* Cd3Zn2STe4 (Cm): HSE06 calculated band gap 1.58 eV
* L12 FePd3 (Pm-3m): LAK calculated band gap 0.00 eV; vs expt.: band gap 0 eV (a metal, no gap)
* NbCrN (P4/nmm): SOGGA calculated band gap 0.00 eV
* CdB2O4 (cadmium metaborate) (I4/m), uniaxial strain ∥ [001]: -3.6%, transverse dimensions constant: evGW@r2SCAN calculated band gap 5.57 eV
* Fe2PtNi4 (Imm2): HISS calculated band gap 0.00 eV
* SnZnGe2O6 (R3): N12-SX calculated band gap 3.92 eV
* L12 AlCo3, +3% (001) biaxial strain, out-of-plane dimension fixed: LDA calculated band gap 0.00 eV
* CdSiAs2 (cadmium silicon diarsenide) (Amm2): sX-LDA calculated band gap 0.00 eV; vs expt.: CdSiAs2 (I-42d): band gap 1.6 eV
* Zr2N2BrI (Pmm2): B1WC calculated band gap 2.37 eV
* AgFe2SbTe4 (Aem2), +2.4% equibiaxial strain in (001): mBEEF calculated band gap 0.00 eV
* TaNb2Si6 (I212121), I212121 configuration, 33% heteroatomic pairs: HSE06 calculated band gap 0.00 eV
* CdSnMg2O4 (Pmm2): HSE06 calculated band gap 0.91 eV
* Co2AgCu (I-4m2): HSE06 calculated band gap 0.00 eV
* Ac2O3 (actinium(III) oxide) (P-3m1), -3% (0001) biaxial strain, out-of-plane dimension fixed: r2SCAN calculated band gap 4.13 eV
* Nb3W5 (Im-3m), -3.6% biaxial strain in the (001) plane: r2SCAN+SOC calculated band gap 0.00 eV
* AuNi2In2 (I4mm): HSE06 (remark: doubtful: it relaxed to a cell whose proportions differ from the given one's by over 8%) calculated band gap 0.00 eV
* C3H8ClNO4 (P21/c): r2SCAN+D3(BJ) calculated band gap 6.97 eV
* Au2Pb5 (R-3m), at 1 gigapascals: LDA calculated band gap 0.00 eV
* MnRhAs (P-62m), uud state: rMS-RPBEl calculated band gap 0.00 eV
* monoclinic FeNbO4 (P2/c): HSE06 calculated band gap 3.18 eV; vs expt.: optical gap 2.04 eV (monoclinic, powder, diffuse reflectance)
* PbS (P63mc), +2% biaxial strain in the (0001) plane, other dimensions held: LDA calculated band gap 0.17 eV; vs expt.: PbS (phase not stated): band gap 0.4 eV (298 K, depends on assumed effective masses, p-n junction measurements)
* Hf2CAs (P63/mmc): PBEsol+SOC calculated band gap 0.00 eV
* LaPtGa5 (P4/mmm): optB88-vdW calculated band gap 0.00 eV
* HfPdSb (P-62m): LDA calculated band gap 0.00 eV